First-principles data

compound	symmetry	system	functional	remark	result	measured
AgIn5Te8	P-42m, no. 111	Se on the Te site (next to 1 Ag and 2 In), on 1 of 16 sublattice sites	GW (G0W0@r2SCAN)	-	computed max. energy gap near E_F 0.967 eV; computed E_gap (HOMO-LUMO) 0.967 eV	undoped AgIn5Te8 (P-42m): band gap = 1.11 eV (optical)
In2Ga4As5Sb	Pm, no. 6	neutral As antisite on the Ga site (site 2 of 4), 24-atom simulation cell, with respect to the elemental phases	DFT-HSE06	doubtful: it includes the strain energy of another functional's geometry	E_form 2.21 eV	-